Q: What does hybrid DFT (HSE06) give for ordered Hf1.5Ti0.5N (No. 38) (-1% biaxial strain in the (001) plane)?
A: The density of states N(E) averaged over approximately EF ± 0.2 eV is 0.299 states/eV per atom.

Task: estimate the r2SCAN+rVV10 result for WAu2S4 (No. 121).
Answer: ΔHf -0.29 eV per atom

Q: What does MACE-MPA-0 (machine-learned potential) give for Ta4Ti (No. 69)?
A: The cell volume per atom is 18.0 A^3/atom.

Task: estimate the PET-MAD-S 1.6 (machine-learned potential) result for Ga7AlN2Sb6 (R3m) (remark: without LO-TO splitting).
Answer: top zone-centre optical mode 731 1/cm

Q: What does DFT (PBEsol) give for Mn3Co5Pt2 (P3m1) (remark: doubtful)?
A: The cell volume per atom is 11.4 A^3/atom.

Task: estimate the DFT (PBEsol) result for Na2AuCoO4 (Pm) (-2% biaxial strain in the (100) plane).
Answer: maximum distance from Na to its first-shell neighbors 2.552 Å and strain along the (100) plane normal 0.447 %

Q: What does DFT (PBEsol) give for TiAl3-type InPd3 (No. 139) (+1.5% uniaxial strain along [100])?
A: The density of states N(E) averaged over approximately EF ± 0.2 eV is 0.419 states/eV per atom, the mean magnitude of the group velocity on the Fermi surface is 6.171 10⁵ m/s, the strain energy per atom is 1.042 meV atom⁻¹ and the uniaxial tensile stress (negative in compression) is 1.537 GPa.

Q: What does PET-OMat-S (machine-learned potential) give for Rh2Cu2WTa (No. 44)?
A: The cell volume per atom is 14.3 A^3/atom.

Q: What does hybrid DFT (HSE06) give for Rh2SrSiGe (No. 107)?
A: The density of states N(E) averaged over approximately EF ± 0.2 eV is 0.227 states/eV per atom.

Task: estimate the hybrid DFT (HSE06) result for Ca4Cd2As2BiSb (No. 8).
Answer: calculated lowest direct bandgap 1.110 eV

Task: estimate the DFT (r2SCAN) result for iron monoxide (No. 139) (remark: not the ground state).
Answer: cell volume per atom 9.9 A^3/atom
In experiments on FeO (R-3m), the volume is 10.07 Å³/atom (8 K, diffraction).

Task: estimate the r2SCAN+D3(BJ) result for C12H10Cl2CdN2O4 (No. 2).
Answer: cell volume per atom 10.9 A^3/atom

Q: What does RS-DDH give for CsIBr6 (No. 2)?
A: The calculated lowest direct bandgap is 3.415 eV.

Q: What does DFT (r2SCAN) give for Ni2CrMg5O8 (No. 123)?
A: The ΔHf is -2.36 eV per atom.

Q: What does SG4 give for CoSr2Ge (No. 160) (+2% uniaxial strain along [0001], other dimensions held) (remark: doubtful)?
A: The mean magnitude of the group velocity on the Fermi surface is 2.634 10⁵ m/s.

Q: What does N12 give for C10H8As3O6V (No. 5)?
A: The electron effective mass is 1.14 m_e.